Within DFT-r2SCAN, In5Sn2 (No. 12) (+1% uniaxial strain along [100]) is found to have a volume of 26.8 Å³ per atom. Ca3PtPd8 (No. 166) was studied in PET-OMAD-S (machine-learned potential), where its volume equals 17.9 Å³ per atom. Cd2Si2PAs3 (P1) (P1 order with 58% unlike pairs) was studied in DFT-PBEsol, where its volume equals 23.3 Å³ per atom. Within PET-OMat-S (machine-learned potential), ZrIr7 (No. 225) (-1% uniaxial strain along [110]) is found to have a volume of 15.0 Å³ per atom. Within SOGGA, Nb4InAlC2 (P-6m2) is found to have a volume of 14.8 Å³ per atom. Within DFT-PBEsol, Ba2PbSn2O7 (I4/mmm) (at 10 GPa) is found to have a volume of 14.1 Å³ per atom. Within DFT-PBEsol, Ag5Cd2 (No. 2) is found to have a volume of 17.5 Å³ per atom. Within MACE-MPA-0 (machine-learned potential), YFeIn (C2/m) (at 2 GPa) is found to have a volume of 21.1 Å³ per atom. Within DFT-PBEsol, Ta2TiGe3C6 (No. 156) is found to have a volume of 12.8 Å³ per atom. Within DFT-PBEsol, Ga3Al3Sb2PAs3 (Cm) (-1.5% uniaxial strain along [100]) is found to have a volume of 24.0 Å³ per atom. Within DFT-r2SCAN, Co2PtCu (No. 99) is found to have a volume of 12.3 Å³ per atom. Al2W2O7 (C2/m) was studied in DFT-PBEsol, where its volume equals 10.8 Å³ per atom. Within DFT-PBEsol, ZnTe (No. 194) (at 2 GPa) is found to have a volume of 26.8 Å³ per atom. Measurements on ZnTe (F-43m) at ambient pressure find a volume of 28.22 Å³/atom (diffraction). Sr3Cd2SnGe (Imm2) was studied in PET-OMat-S (machine-learned potential), where its volume equals 32.4 Å³ per atom. Within MACE-MPA-0 (machine-learned potential), Au8Zn2Sn (No. 12) is found to have a volume of 18.1 Å³ per atom. Within DFT-r2SCAN, ZnCN2 (No. 194) is found to have a volume of 10.6 Å³ per atom. Experimentally, ZnCN2 (I-42d) has a volume of 13.16 Å³/atom (293 K, diffraction). Within DFT-r2SCAN, TiRuAl5 (No. 123) (-2% biaxial strain in the (001) plane) is found to have a volume of 15.6 Å³ per atom. AuAlSe2 (No. 122) was studied in mBEEF, where its volume equals 23.9 Å³ per atom. HfCo2NiSi5 (No. 156) (-1.6% uniaxial strain along [0001]) was studied in SOGGA, where its volume equals 13.6 Å³ per atom. Within DFT-PBEsol, LaGaAsBi (C2221) (at 0.5 GPa) is found to have a volume of 25.6 Å³ per atom. Within MACE-MPA-0+D3(BJ) (machine-learned potential), C21H12OSe2 (No. 13) (remark: doubtful: it relaxed to a cell whose proportions differ from the given one's by over 8%) is found to have a volume of 11.4 Å³ per atom. Zr3Co3Zn2Hg (No. 38) (-4.5% biaxial strain in the (001) plane) was studied in SevenNet-l3i5 (machine-learned potential), where its volume equals 15.9 Å³ per atom. WFe3Si2 (P4/mmm) (at 12 GPa) was studied in DFT-PBEsol, where its volume equals 10.7 Å³ per atom. Within DFT-r2SCAN, MnSeO4 (No. 63) is found to have a volume of 13.1 Å³ per atom. Experimentally, MnSeO4 (Pnma) has a volume of 13.39 Å³/atom (diffraction). Within GFN1-xTB (tight binding), Pd7Pb (Fm-3m) (at 6 GPa) is found to have a volume of 15.8 Å³ per atom. Within DFT (LDA), MnGeCl4 (No. 12) is found to have a volume of 22.1 Å³ per atom. Within DFT-PBEsol, Ru4CoIr7 (No. 5) (-2.4% uniaxial strain along [010]) is found to have a volume of 13.3 Å³ per atom. Ti5TaFe6 (No. 71) was studied in DFT-PBEsol, where its volume equals 12.6 Å³ per atom. LaPt2Ni (P4/mmm) was studied in PET-OMat-S (machine-learned potential), where its volume equals 18.0 Å³ per atom. C22H12S2 (No. 4) was studied in SevenNet-0+D3(BJ) (machine-learned potential), where its volume equals 9.9 Å³ per atom. Experimentally, it has a volume of 10.66 Å³/atom (293 K, diffraction). Within r²SCAN+D3(BJ), Zr2TiVS8 (No. 164) is found to have a volume of 20.5 Å³ per atom. RuCo4Ir3 (No. 47) was studied in MACE-MPA-0 (machine-learned potential), where its volume equals 12.7 Å³ per atom.